Calculations on LaTeO4F (C2/m) with PBEsol yield a volume of 18.4 Å³ per atom.
With PET-OMAD-S (machine-learned potential), we obtain for LaTaO4 (I4_1/a) a volume of 14.2 Å³ per atom. Experimentally, LaTaO4 (Cmc21) has a volume of 13.61 Å³/atom (diffraction).
Calculations on Hf2IrCo2 (P4/mbm) with PET-OMat-S (machine-learned potential) yield a volume of 15.3 Å³ per atom.
Calculations on In3Al2GaN5As (Cm) with r²SCAN yield a volume of 14.7 Å³ per atom.